Within DFT-PBE, NiPd2PtSi4 in Pm ((100) biaxial strain, ε = +2.4%) is found to have a lattice constant a of 5.412 Å, a lattice constant b of 3.572 Å, a lattice constant c of 6.155 Å, a density of 8.081 g/cm³, a mean distance to the nearest neighbour of 2.411 Å and a shortest distance from Pt to its first shell of neighbours of 2.490 Å.
Within DFT-PBEsol, FeCo2 in C2/m (-1.5% biaxial strain in the (001) plane) is found to have a lattice constant a of 8.030 Å, a lattice constant b of 2.427 Å, a lattice constant c of 7.189 Å, a density of 9.129 g/cm³, a mean distance to the nearest neighbour of 2.396 Å and a shortest distance from Fe to its first shell of neighbours of 2.396 Å.
Within DFT-PBEsol, OsGe in P2_13 is found to have a lattice constant a of 4.882 Å, a density of 15.00 g/cm³, a mean distance to the nearest neighbour of 2.438 Å, a shortest distance from Os to its first shell of neighbours of 2.438 Å and a longest distance from Os to its first shell of neighbours of 2.478 Å.
Within DFT-PBEsol, ordered Cs0.5Rb0.5Cl0.5I0.5 in P4mm is found to have a lattice constant a of 4.990 Å, a lattice constant c of 7.519 Å, a density of 3.376 g/cm³, a mean distance to the nearest neighbour of 3.384 Å, a shortest distance from Rb to its first shell of neighbours of 3.228 Å and a longest distance from Rb to its first shell of neighbours of 3.545 Å.
Within DFT-PBEsol, PdNi in Pm-3m (external pressure of 1.5 GPa) is found to have a lattice constant a of 2.927 Å, a density of 10.93 g/cm³, a mean distance to the nearest neighbour of 2.535 Å and a mean distance from the Pd site to its 8 nearest neighbours of 2.535 Å.
Within DFT-PBEsol, NaYBi6 in P4/mmm (+2.25% uniaxial strain along [001]) is found to have a lattice constant a of 4.774 Å, a lattice constant c of 10.21 Å, a density of 9.743 g/cm³, a mean distance to the nearest neighbour of 3.376 Å, a shortest distance from Na to its first shell of neighbours of 3.376 Å and a longest distance from Na to its first shell of neighbours of 3.509 Å.
Within PBE+D3(BJ), ordered W0.5Mo0.5STe in Pm (under uniaxial strain of -1.6% in the [010] direction) is found to have a lattice constant a of 6.033 Å, a lattice constant b of 3.224 Å, a lattice constant c of 13.13 Å, a density of 7.798 g/cm³, a mean distance to the nearest neighbour of 2.517 Å and a shortest distance from W to its first shell of neighbours of 2.389 Å.
TiNbGe2 in Cmmm (at 2.5 GPa) was studied in DFT-r2SCAN, where its lattice constant a equals 3.631 Å, its lattice constant b equals 4.699 Å, its lattice constant c equals 7.556 Å, its density equals 7.369 g/cm³, its mean distance to the nearest neighbour equals 2.601 Å and its shortest distance from Ti to its first shell of neighbours equals 2.582 Å.
Within DFT-PBEsol, TaLaBa2O6 in R-3 ((0001) biaxial strain, ε = +1%) is found to have a lattice constant a of 6.198 Å, a lattice constant c of 14.56 Å, a density of 7.103 g/cm³, a mean distance to the nearest neighbour of 2.189 Å, a shortest distance from Ba to its first shell of neighbours of 2.721 Å and a longest distance from Ba to its first shell of neighbours of 3.157 Å.
Li2EuTa2O7 in I4/mmm was studied in PBE+U, where its lattice constant a equals 3.979 Å and its lattice constant c equals 18.49 Å.
When ZrSi (Pnma) is measured, a = 6.993, b = 3.784, c = 5.3 Å (powder, Debye-Scherrer XRD, on the paper's own axes). When unstrained ZrSi (FeB type, Pnma) is measured, the density is 5.66 g/cm³. α-ZrSi in Pnma ((001) biaxial strain, ε = -1.5%) was studied in DFT-PBEsol, where its lattice constant a equals 6.841 Å, its lattice constant b equals 3.715 Å, its lattice constant c equals 5.320 Å, its density equals 5.862 g/cm³, its mean distance to the nearest neighbour equals 2.559 Å and its shortest distance from Si to its first shell of neighbours equals 2.434 Å.
Within DFT-PBEsol, HgCuNaTe2 in P-4m2 is found to have a lattice constant a of 4.544 Å, a lattice constant c of 6.722 Å, a density of 6.487 g/cm³ and a mean distance to the nearest neighbour of 2.812 Å.